We ran DFT-PBE on rhombohedral Cu2 Li7 N3 in R-3m and found that its a is 6.379 Å, its lattice constant c is 11.17 Å, its ρ_calc is 2.755 g/cm3 and its mean distance to the closest neighbouring atom is 1.989 Å.

We ran SevenNet-l3i5 (machine-learned potential) on C15 HfW2 in Fd-3m and found that its cell volume per atom is 18.5 Å³ per atom. Measurements on it find a volume of 18.23 Å³/atom (diffraction).

We ran LAK on rhombohedral Ag2 Al2 Co1 in R-3m (spins ferromagnetic) and found that its density of states within about 0.4 eV of the Fermi energy is 0.433 states/eV per atom, its spin polarization P close to the Fermi level is -24.50 % and its largest single-site spin moment (m_max) is 1.344 Bohr magnetons.

When MgGeF4 in Pmn21 is calculated with DFT (LDA) (remark: doubtful: it includes the strain energy of another functional's geometry), the formation energy per atom is -2.85 eV atom⁻¹.

When monoclinic Ir1 Ni3 Si4 in Pm is calculated with DFT-PBE, the formation energy per atom is -0.55 eV atom⁻¹.

We ran DFT-PBEsol on trigonal C2 Si1 Ti1 in P3m1 (P3m1 order with 25% unlike pairs) and found that its relative energy vs. P63mc ordering is -35.27 meV per atom.

When a 2D sheet of S1 Se2 Te3 V3 is calculated with DFT-PBEsol (remark: doubtful), the density of states within about 0.2 eV of the Fermi energy is 0.578 states/eV per atom.

When Mo3Ru3P2 in Pm is calculated with revPBE, the density of states within about 0.2 eV of the Fermi energy is 0.728 states/eV per atom.

When hexagonal Co1 Cu1 Ru2 in P-6m2 is calculated with DFT-PBEsol (remark: doubtful: it includes the strain energy of another functional's geometry), the formation energy per atom is 0.22 eV atom⁻¹.

We ran PBE+D3(BJ) on hexagonal Al1 B1 N1 P1 in P-6m2 (+2% uniaxial strain along [11-20]) and found that its ⟨ε⊥⟩ is -0.389 %.

When a 2D sheet of Nb1 S4 W1 is calculated with DFT (r2SCAN), the work function is 6.06 eV.

We ran SevenNet-l3i5 (machine-learned potential) on tetragonal Ba1 Cu1 Se4 Sn1 in I4mm and found that its single-crystal elastic constant C11 is 64.44 GPa, its single-crystal elastic constant C12 is 48.40 GPa, its single-crystal elastic constant C13 is 23.53 GPa, its single-crystal elastic constant C33 is 48.14 GPa and its single-crystal elastic constant C44 is -7.10 GPa.

We ran PET-MAD-S 1.6 (machine-learned potential) on rhombohedral N2 Nb3 in R-3m and found that its lowest optical phonon frequency at Γ (imaginary shown as negative) is 62.10 cm-1.

When monoclinic C1 N2 Nb1 V2 in Pm is calculated with DFT (r2SCAN), the density of states within about 0.2 eV of the Fermi energy is 0.220 states/eV per atom.

We ran EAM (force field) on orthorhombic Mo1 Ta1 W1 in Fmm2 (+1.5% biaxial strain in the (001) plane) and found that its cell volume per atom is 16.7 Å³ per atom.

We ran WC on hexagonal Co1 Ru2 in P6_3/mmc (remark: doubtful) and found that its net spin moment is 0.36 μ_B/atom.